Computed values

rutile RuO₂, -1.2% biaxial strain in the (001) plane / r2SCAN / volume: 10.3 Å³/atom; vs experiment: unstrained RuO2 (P42/mnm): volume 10.46 Å³/atom (diffraction)
CsRbSr2Cl6 (space group Amm2), -1% biaxial strain in the (001) plane / r2SCAN / volume: 33.1 Å³/atom
ZrNbO4 (space group P-4m2) / MACE-MPA-0 (machine-learned potential) / volume: 11.3 Å³/atom
Pt₃NiGe₂Si₂ (space group #6), +3% biaxial strain in the (001) plane / PBEsol / volume: 15.2 Å³/atom
VPtS₄ (space group #10) / PBE+D3(BJ) / volume: 17.4 Å³/atom
Hf4Mo2BN (space group P-3m1) / PBE / volume: 16.1 Å³/atom
HfMgZn₄ (space group #51) / PET-MAD-S 1.6 (machine-learned potential) / volume: 16.1 Å³/atom
rock-salt CsCl, +1% biaxial strain in the (001) plane / PBEsol+SOC / volume: 41.5 Å³/atom; vs experiment: unstrained CsCl (Fm-3m): volume 43.24 Å³/atom (diffraction)
HfZr3O8 (space group I-42m), +1.6% biaxial strain in the (110) plane / PET-OMAD-S (machine-learned potential) / volume: 11.2 Å³/atom
Al₃Hf₂C₂N₃ (space group #44) / MACE-MPA-0 (machine-learned potential) / volume: 10.4 Å³/atom
Ba2F2ClI (space group P4mm), +1% uniaxial strain along [110] / PBEsol / volume: 26.2 Å³/atom
HgZnSe2 (space group P3m1), P3m1 order with 38% unlike pairs / r2SCAN / volume: 26.1 Å³/atom